DFT results

copper gallium aluminum sulfide (Cu2GaAlS4) in #82 (-3% uniaxial deformation along [110]) was studied in r²SCAN, where its volume equals 18 Å³ per atom.
Fe3GaCd2 in P4/mmm was studied in GGA-PBEsol, where its lowest optical phonon at the zone centre (negative if imaginary) equals 73.56 cm⁻¹.
B2 CoFe in Pm-3m was studied in EAM (force field), where its volume equals 11 Å³ per atom. When it is measured, the volume is 11.66 Å³/atom (diffraction).
Bi2Ni2Pd2Zr3Sb2 in #6 was studied in GGA-PBEsol, where its formation energy equals -0.5 eV per atom.
magnesium boron nitride in #123 ((001) plane strained biaxially by +2%) was studied in TASK, where its calculated smallest direct gap equals 1.608 eV.
Within AM05, the Pt-In compound Pt7In3 in #12 (-1.6% uniaxial deformation along [010]) is found to have a density of states within about 0.2 eV of the Fermi level of 0.543 states/eV per atom.
Within PET-OMat-S (machine-learned potential), B3P2As in #25 (remark: without LO-TO splitting) is found to have a highest zone-center phonon of 778 cm⁻¹.
BiSrPbSbO6 in #216 was studied in MS2, where its calculated smallest direct gap equals 1.533 eV.
Within GGA-PBEsol, InAl5P2As4 in Cm (remark: doubtful) is found to have an electron effective mass of 0.32 electron masses.
Within HSE, cubic perovskite AlBiO3 in Pm-3m is found to have a calculated band gap of 2.8 eV.
Within GGA-PBEsol, the Zr-Co-Zn-Hg compound Zr3Co3Zn2Hg in #38 ((001) plane strained biaxially by -4.5%) is found to have a volume of 15 Å³ per atom.
BeCd3Se2Te2 in Pmm2 was studied in PET-MAD-S 1.6 (machine-learned potential) (remark: without LO-TO splitting), where its highest zone-center phonon equals 439 cm⁻¹.
Within r²SCAN, Ta5C4N in #166 is found to have a formation energy of -0.8 eV per atom.
15R-zinc sulfide (+0.75% uniaxial deformation along [0001]) was studied in HSE, where its volume equals 20 Å³ per atom. Experimentally, unstrained ZnS (15-layer polytype, R3m) has a volume of 19.85 Å³/atom (diffraction).
Zr3Ta2AlC2 in P3m1 was studied in HSE, where its calculated band gap equals 0.0 eV.
Within r²SCAN, Ga2AlIn3P3Sb3 in #157 (cell parameters taken from In3AlGa2As3Sb3) (remark: doubtful: the gap is so narrow that the bands may be crossed or inverted) is found to have a calculated band gap of 0.1 eV.